Simulation summary

Q: What does r2SCAN give for the (100) face of cubic MgO2?
A: The surface energy is 1.0 J/m².

Task: estimate the HSE06 result for Ag2ZrTeO6 (R-3, rhombohedral).
Answer: Young's modulus in HSE06 208 GPa, shear modulus 80 GPa, bulk modulus 174 GPa, shear modulus of the softest plane and direction 63.9 GPa and minimum thermal conductivity 1.351 W/(m K)

Task: estimate the the RPA on the spins' coupling (on r2SCAN+U's orbitals) result for ZnCrO(PO4) (C2/c, monoclinic).
Answer: lead of parallel spins by the RPA -19 meV per magnetic atom and coupling across one anion by the RPA -9.6 meV

Q: What does r2SCAN give for the (150) face of Mg2Pt4Si3 (Cmce, orthorhombic)?
A: The surface energy is 1.3 J/m².

Q: What does r2SCAN give for the (116) face of Ta4MoFe (P4/mmm, tetragonal)?
A: The work function is 3.9 eV.

Task: estimate the r2SCAN result for PrMg2Ni (Cmcm, orthorhombic) (remark: 4f moments left out).
Answer: net moment 0.0 μB per atom

Task: estimate the r2SCAN result for ErFe2Co3 (P6/mmm, hexagonal).
Answer: density 9.06 g/cm³, energy above competing phases 38 meV/atom and states at Fermi level 0.46 per eV per atom

Q: What does PBEsol+DMFT at 600 K with a fixed double counting, paramagnetic give for Mn2FeGa3 (Cmce, orthorhombic)?
A: The paramagnet's gap by DMFT is 0.0 eV, the largest instantaneous local moment along one axis by DMFT is 3.20 μB and the lasting local moment by DMFT is 2.90 μB.

Q: What does r2SCAN+rVV10 give for Pb2SiSe4 (P2_1/c, monoclinic)?
A: The energy of formation is -0.6 eV per atom.

Task: estimate the HSE06 result for FeCrTeO6 (P4_2nm, tetragonal).
Answer: calculated band gap 2.9 eV

Q: What does HSE06 fit to orders, Monte Carlo give for TlFeO3 (Pnma, orthorhombic) (remark: classical, and 593 K with the quantum factor)?
A: The Néel temperature by the fit to orders in HSE06 is 424 K.
Experimentally, TlFeO3 (Pnma) has a Néel temperature of 560 K (by magnetic measurements).

Task: estimate the r2SCAN result for LaCr2Si2C (P4/mmm, tetragonal).
Answer: energy of formation -0.4 eV per atom

Task: estimate the r2SCAN result for V3Al2C (P4_132, cubic) (species: O2).
Answer: energy given off on taking up O2 10.53 eV per molecule and mass that the first step takes up as O2 7.3 %

Task: estimate the r2SCAN+rVV10 result for Ag2InGaTe4 (I-4, tetragonal).
Answer: volume 32 Å³ per atom

Q: What does r2SCAN+rVV10 give for ScSeS (P-1, triclinic)?
A: The net moment is 0.0 μB per atom.

Q: What does AFQMC on cohesion (with the RPA's size correction) give for MgO?
A: The cohesive energy by AFQMC is 5.18 eV per atom and the share of the cohesive energy that comes from correlation is 30.1 %.
Experiment gives MgO (Fm-3m) a cohesive energy of 5.165 eV per atom (rocksalt (B1)).